Calculated properties

Crystal	Space group	System	Functional	Remark	Result	expt.
fluorite-type CoSi2	Fm-3m	Ir_Co center, 1/8 substitution	r2SCAN+rVV10	-	energy of substitution -0.09 eV	-
Ti2NbAl3	P-3m1	-	PBEsol+DMFT	-	largest persistent d-electron local moment in the paramagnet 0.121 Bohr magnetons; maximum equal-time d-shell moment 1.706 Bohr magnetons; quasiparticle mass renormalisation 1.142	-
NaSrRu2O6	Pmc21	-	r2SCAN	-	mean density of states in a window of roughly ±0.4 eV centred on EF 0.204 states/eV per atom; maximum local spin moment 1.452 Bohr magnetons	-
Zr2MoSi6	C222	-	PBEsol	-	minimum optical phonon frequency ω_min at the Γ point (imaginary modes negative) 118.8 cm⁻¹	-
tetragonal YSc4Pd5	P4/mmm	-	PET-OMAD-S (machine-learned potential)	-	bulk modulus K 108 GPa	-
orthorhombic In3GaP4	I2_12_12_1	Sn_In center (site 3 of 3), 1/12 substitution	HSE06	-	calculated largest energy gap near the Fermi level 1.277 eV; calculated gap between the highest occupied and lowest unoccupied levels 0.000 eV	In0.75Ga0.25P (P63mc): band gap 1.6 eV (nanostructure, 10 K, photoluminescence assigned to band-to-band emission)
tetragonal Ti2Te	I4/mmm	Zr_Ti center, 1/18 substitution	HSE06	-	mean density of states in a window of roughly ±0.4 eV centred on EF 0.545 states/eV per atom	-
trigonal Ni2AgIn	P-3m1	Ge_In center (6-fold site), 1/9 substitution	PBEsol	-	mean density of states in a window of roughly ±0.4 eV centred on EF 0.831 states/eV per atom	-
tetragonal Mn5ZnGa2	I4/mmm	(1 0 0)-oriented surface, film thickness 9.4 Å	HSE12	-	net spin moment 2.38 Bohr magnetons per atom	-
Zr5Ga2Sb	Fmmm	neutral Ga interstitial, 32-atom cell	HSE06	-	mean density of states in a window of roughly ±0.4 eV centred on EF 0.710 states/eV per atom	-
A15 Nb3Ir	-	W_Ir center, 1/8 substitution	optB88-vdW	-	mean density of states in a window of roughly ±0.4 eV centred on EF 0.800 states/eV per atom	-
WPd3	-	film with its surfaces parallel to the (100) planes, ~9 Å thick ({0001} of the parent hexagonal lattice), outermost Pd replaced by Au	LDA	-	workfunction 5.50 eV	-
orthorhombic K2PdSe2	Cmc2_1	-	PBEsol	-	G_VRH 11.49 GPa; Hill-averaged Young's modulus 30.55 GPa; VRH Poisson's ratio 0.330; speed of sound (longitudinal, polycrystalline) 3.293 km/s; polycrystalline transverse sound velocity 1.659 km/s; elastic Debye temperature θD 184.0 K	-
monoclinic BaSrBi4S12	C2/m	-	SG4	doubtful: it includes the strain energy of another functional's geometry	heat of formation -0.25 eV atom⁻¹	-
Mg4La2PtAg	Amm2	(010) surface, 11.0 Å film	r2SCAN	-	average nearest-neighbor distance ⟨dNN⟩ 2.809 Å; separation of the film's two opposite outermost atomic planes 8.954 Å; minimum distance between any two atoms 2.653 Å	-
rhombohedral Co3Ni2Cu3	R3m	Fe_Co center (next to 9 Co and 3 Ni), 8.33% Fe doping	PBEsol	-	mean density of states in a window of roughly ±0.4 eV centred on EF 0.995 states/eV per atom; spin polarisation near the Fermi level -41.77 %; total magnetic moment per cell 21.7 Bohr magnetons; maximum local spin moment 2.516 Bohr magnetons	-
orthorhombic MgY2Rh4P3	C222	As_P center (8-fold site), 1/9 substitution	r2SCAN	-	mean density of states in a window of roughly ±0.4 eV centred on EF 0.408 states/eV per atom	-
cubic TiV3	Fm-3m	Hf_Ti center, 1/8 substitution	PET-OMat-S (machine-learned potential)	-	energy of substitution 0.46 eV	-
AlPS4	C2/m	sheet, 2 layers	BLYP+D3	-	electron affinity (EA) 3.38 eV	-
Sr2Ir	Fm-3m	-	HSE06	-	mean density of states in a window of roughly ±0.2 eV centred on EF 0.806 states/eV per atom; average Fermi velocity 4.049 10⁵ m/s	-
double perovskite NaLaFeWO6	-	Ca_La center, 1/4 substitution	HSE06	-	energy of substitution 1.86 eV	-
tetragonal Al3PAs2	I-4m2	neutral V_Al center (next to 4 As), 30-atom supercell, referenced to the pure elements	SevenNet-0 (machine-learned potential)	-	E_f 2.44 eV	-
CdHg2ZnS4	R3m	neutral S vacancy (next to 3 Cd and 1 Hg), 32-atom cell	HSE06	-	calculated largest energy gap near the Fermi level 1.634 eV; calculated gap between the highest occupied and lowest unoccupied levels 1.634 eV	-
monoclinic WSn3S5Se3	Cm	-	r2SCAN-L	-	mean density of states in a window of roughly ±0.4 eV centred on EF 0.405 states/eV per atom	-
trirutile-type NiSb2O6	-	(1 0 0)-oriented surface, film thickness 9.3 Å	HSE06	-	ionization potential (IP) 8.69 eV	-
Ti4AuZnC2	P-6m2	(11-20) surface, 6.1 Å film	HISS	-	mean density of states in a window of roughly ±0.2 eV centred on EF 0.385 states/eV per atom	-
orthorhombic YRhGe	Pnma	neutral H_i center, 24-atom supercell, referenced to the pure elements	r2SCAN+D3(BJ)	-	E_f -0.19 eV	-
monoclinic Mg2Pd2In3	C2/m	(1 0 0)-oriented surface, film thickness 4.6 Å	PBEsol	-	workfunction 3.99 eV	-
hexagonal CoWP2	P6_3/mmc	-	LDA	-	heat of formation -0.65 eV atom⁻¹	-
cubic MnFeAl2	Fm-3m	neutral V_Al center, 32-site supercell	HISS	doubtful	total magnetic moment per cell 47.69 Bohr magnetons	-
hexagonal FeAl6Ge2	P-62m	(10-10)-oriented surface, film thickness 17.5 Å	HSE06	doubtful	workfunction 3.98 eV	-
orthorhombic CsNa2F3	Immm	-	r2SCAN+SOC	-	volume per atom 17.3 A^3/atom	-